First-principles data

Formula, Symmetry, System, Method, Cell volume per atom [Å3/atom], expt.
TaCrN2, Imm2, -, r²SCAN, 9.5, -
Ga5As3Sb2, R3m, +1.2% biaxial strain in the (11-20) plane, PET-OMat-S (machine-learned potential), 26.7, -
TiSiC₂, "R3m, #160", -, GGA-PBEsol, 11.6, -
CoPtAl2, Imm2, -, GGA-PBE, 13.2, -
SRO, "Imma, #74", -0.75% biaxial strain in the (001) plane, GGA-PBE, 12.3, unstrained SrRuO3 (Pnma): volume 12.08 Å³/atom (diffraction)
ScInAl2O6, R32, R32 order with 100% unlike pairs, GGA-PBEsol, 10.3, -
La₂RuMnO₆, "Fm3̄m, #225", -, SevenNet-0 (machine-learned potential), 12.8, -
Cs₃ZnBr₅, "I4/mcm, #140", -1.5% biaxial strain in the (001) plane, GGA-PBEsol, 37.3, -
CaPtGa, "Pnma, #62", +1% uniaxial strain along [100], PET-OMat-S (machine-learned potential), 20.5, unstrained CaPtGa (Pnma): volume 20.14 Å³/atom (diffraction)
CaCdAsBr, "Pmm2, #25", at 2 GPa, revTPSS, 24.6, -
CaNiSi₂O₆, "C2/c, #15", -2% uniaxial strain along [001], MACE-MPA-0 (machine-learned potential), 11.2, unstrained CaNiSi2O6 (C2/c): volume 10.89 Å³/atom (diffraction)
Cd₅HgS₆, "P3m1, #156", -, Stillinger-Weber (force field), 24.9, -
VTa2C3, P-3m1, -, MACE-MPA-0 (machine-learned potential), 10.5, -
yttrium chromite, "R3̄c, #167", -, GGA-PBE, 11.1, -
RbNa₂V₃O₉, "P1̄, #2", -, PBE+U, 16.3, -
Zr₄Al₃C₆, "P6₃/mmc, #194", -, GGA-PBEsol, 12.1, -
ZrSi₃O₈, "R3m, #160", at 1 GPa, GGA-PBE, 20.0, -
Sr₂SnTiO₆, "P4/mmm, #123", -, r²SCAN, 12.7, -
Fe₄C₂AsCl, "P6̄m2, #187", -, r²SCAN, 11.5, -
orthorhombic barium indate, -, -, PET-MAD-S 1.6 (machine-learned potential), 17.0, volume 16.97 Å³/atom (diffraction)
Ti2Ga, P63/mmc, -, PET-OMat-S (machine-learned potential), 16.2, volume 16.15 Å³/atom (diffraction)
ordered Mg₀.₅Cd₀.₅Te, "R3m, #160", -, SevenNet-0+D3(BJ) (machine-learned potential), 33.8, -
AlB₃N₄, "P6̄m2, #187", at 4 GPa, r2SCAN+D3(BJ), 9.7, -
HfWO₅, "Pmn2₁, #31", at 16 GPa, r²SCAN, 13.2, -